Experimentally, Ag5SbS4 (Cmc21) has a band gap of 1.62 eV (stephanite, powder, diffuse reflectance spectroscopy). With DD-r2SCANH with spin-orbit coupling, we obtain for stephanite (Ag5SbS4) a calculated energy gap of 1.65 eV.

Calculations on Ba3In2S5Cl2 (#38) with HSE06 yield a calculated energy gap of 2.76 eV.

With HSE06, we obtain for Te8IBr (P1) a calculated energy gap of 0.90 eV.

Calculations on Rb2PbBr2Cl4 (#139) with HSE06 yield a calculated energy gap of 1.67 eV.

Calculations on CaCoF4 (C2/c) with r2SCAN+U yield a calculated energy gap of 4.18 eV.

Calculations on Ac2O2Se (#164) with PBE yield a calculated energy gap of 2.36 eV.

Calculations on cesium tetrathioantimonate (#62) with HSE06 yield a calculated energy gap of 3.42 eV.

With HSE06, we obtain for Na2ThF6 (#71) a calculated energy gap of 8.82 eV.